Q: What does LAK give for LiGaO2 [P4/mmm, no. 123] (+1.6% strain applied along the [001] axis)?
A: The atomic volume is 8.6 Å³/atom.
Experiment gives unstrained LiGaO2 (Pna21) a volume of 10.75 Å³/atom (diffraction).

Q: What does GGA-PBEsol give for TiNiCu2Al8 [P422, no. 89] ((110) biaxial strain, ε = -2.4%)?
A: The lattice constant a is 6.061 Å, the c lattice constant is 4.826 Å, the density is 4.216 g/cm3, the nearest-neighbor distance averaged over all atoms is 2.487 Å, the distance from copper to the closest atom in its first coordination shell is 2.413 Å and the maximum distance from Cu to its first-shell neighbors is 2.605 Å.

Q: What does PBE+U give for K2CoF5 [C2/m, no. 12]?
A: The total magnetic moment per atom is 0.00 μB/atom.

Q: What does r²SCAN give for Mg4WSiO8 [P3m1, no. 156]?
A: The density is 4.701 g/cm3, the nearest-neighbor distance averaged over all atoms is 1.849 Å, the lattice constant a is 5.955 Å, the c lattice constant is 5.027 Å and the mean W-site bond distance (CN = 4) is 1.927 Å.

Task: estimate the r²SCAN result for a sheet of ordered SnS1.25Se0.75 (+1.2% equibiaxial in-plane strain).
Answer: theoretical band gap E_g 1.33 eV

Task: estimate the TASK result for K2CuSb [Cmcm, no. 63] (+2% biaxial strain parallel to (001), zero out-of-plane strain).
Answer: electron band mass 0.49 m₀

Task: estimate the LDA result for SnIn2Se2Te2 [R3m, no. 160].
Answer: electronic density of states near the Fermi level (within about 0.2 eV) 0.218 states/eV per atom

Task: estimate the GGA-PBEsol result for SrZrZn4Sb4 [P2/m, no. 10].
Answer: electronic density of states near the Fermi level (within about 0.2 eV) 0.452 states/eV per atom

Task: estimate the SevenNet-l3i5 (machine-learned potential) result for LiZnPS4 [I-4] (-4.5% biaxial strain in the (001) plane, other dimensions held).
Answer: strain-induced change in total energy 19.37 meV atom⁻¹ and mean in-plane stress σ_∥ (positive = tensile) -3.452 GPa

Q: What does PET-OMat-S (machine-learned potential) give for Cr5VC4 [P-3m1, no. 164]?
A: The formation energy from the elements is -0.05 eV/atom.

Task: estimate the GGA-PBE result for Ag3Se2 [P-421m, no. 113].
Answer: electronic density of states near the Fermi level (within about 0.2 eV) 0.869 states/eV per atom

Task: estimate the GGA-PBEsol result for Cu2SnS3 [Cc].
Answer: lattice constant a 6.596 Å, b lattice parameter 11.42 Å, c lattice constant 6.620 Å, density 4.840 g/cm3, nearest-neighbor distance averaged over all atoms 2.295 Å and β angle of the conventional unit cell 109.7 degrees
When it is measured, a = 6.66, b = 11.54, c = 6.66 Å (powder, XRD, on the paper's own axes) and the density is 4.708 g/cm³ (monoclinic, X-ray density).

Task: estimate the PET-OMat-S (machine-learned potential) result for GaInAlN3 [P3m1, no. 156].
Answer: C44 102.3 GPa, ν_H 0.242, longitudinal sound speed in the polycrystalline material 7.236 km/s, polycrystalline transverse sound velocity 4.219 km/s and θ_D from the mean sound velocity 638.5 K

Q: What does SevenNet-0 (machine-learned potential) give for ordered Hf0.5Zr0.5O2 [C2/m, no. 12] (with the lattice vectors of HfTiO4)?
A: The lowest ω_opt(Γ) (< 0 if imaginary) is -87.03 cm⁻¹.

Q: What does GGA-PBE give for Zr2Ti4NbN7 [R-3m, no. 166] (at 6 gigapascals)?
A: The atomic volume is 10.3 Å³/atom.

Task: estimate the GGA-PBEsol result for Sn2NS [P4/mmm] (remark: doubtful).
Answer: average electron speed at the Fermi level 4.817 10⁵ m/s

Task: estimate the PET-OMAD-S+D3(BJ) (machine-learned potential) result for ScN [P63mc, no. 186] (with the lattice vectors of InN) (remark: without LO-TO splitting).
Answer: highest Γ-point phonon frequency 517 cm⁻¹
Experimentally, ScN (Fm-3m) has a highest zone-centre phonon of 340.7 cm⁻¹ (film, spectroscopic ellipsometry).

Task: estimate the GGA-PBEsol result for ordered Hf0.5Ti0.5SnO4 [C2/m, no. 12].
Answer: polycrystalline transverse sound velocity 3.751 km/s and θ_D from the mean sound velocity 547.7 K

Task: estimate the BLYP result for BaPbHfZrO6 [Pmmm, no. 47] (remark: doubtful: it includes the strain energy of another functional's geometry).
Answer: formation energy from the elements -3.10 eV/atom

Task: estimate the r²SCAN result for CaAl2HfO6 [P4/mmm, no. 123] (with the lattice vectors of SrAl2HfO6).
Answer: electron band mass 0.61 m₀

Task: estimate the GGA-PBEsol result for ordered PdGe0.5Si0.5 [Pmn21, no. 31].
Answer: density 8.573 g/cm3, nearest-neighbor distance averaged over all atoms 2.460 Å, lattice constant a 3.492 Å, b lattice parameter 5.661 Å, c lattice constant 6.145 Å and mean Pd-site bond distance (CN = 10) 2.687 Å

Q: What does GGA-PBEsol give for MgCo6Ga6 [P6/mmm]?
A: The formation energy from the elements is -0.24 eV/atom.

Task: estimate the HSE result for Cu2AlGaO4 [P-3m1].
Answer: theoretical band gap E_g 2.10 eV
Experimentally, CuAl0.5Ga0.5O2 (alloy, R-3m) has a band gap of 2.84 eV (optical absorption).

Task: estimate the PBEsol+D3 result for a sheet of Zn2PBr (uniaxial Δa/a_0 = -1.5%, with a the shortest lattice vector) (remark: doubtful).
Answer: VBM depth below vacuum 4.26 eV

Q: What does PBE+D3(BJ) give for NbWMo2S8 [Pmm2, no. 25] (-2% strain applied along the [100] axis)?
A: The maximum distance from Nb to its first-shell neighbors is 2.455 Å and the average transverse strain is 0.327 %.

Q: What does MACE-MPA-0+D3(BJ) (machine-learned potential) give for ScInN2 [Fd-3m]?
A: The polycrystalline transverse sound velocity is 4.157 km/s and the θ_D from the mean sound velocity is 602.2 K.

Task: estimate the GGA-PBE result for RbAgCl2 [P-3m1, no. 164].
Answer: formation energy from the elements -1.16 eV/atom

Task: estimate the HSEsol result for a sheet of SnS2.
Answer: theoretical band gap E_g 2.36 eV

Q: What does B3LYP give for rutile TiO2 [P42/mnm, no. 136] ((001) biaxial strain, ε = -0.75%)?
A: The theoretical band gap E_g is 3.65 eV.
In experiments on unstrained TiO2 (rutile, P42/mnm), the band gap is 3.0 eV (bulk).

Task: estimate the PET-OMAD-S+D3(BJ) (machine-learned potential) result for ordered Mg0.5Zn0.5Se [P3m1, no. 156] (+1.6% biaxial strain parallel to (0001), zero out-of-plane strain).
Answer: strain-induced change in total energy 4.606 meV atom⁻¹ and mean in-plane stress σ_∥ (positive = tensile) 1.915 GPa

Q: What does GGA-PBEsol give for GeC [Cm]?
A: The electronic density of states near the Fermi level (within about 0.2 eV) is 0.154 states/eV per atom.

Task: estimate the rev-vdW-DF2 result for Ge2Al2Te5 [P-3m1, no. 164].
Answer: atomic volume 27.2 Å³/atom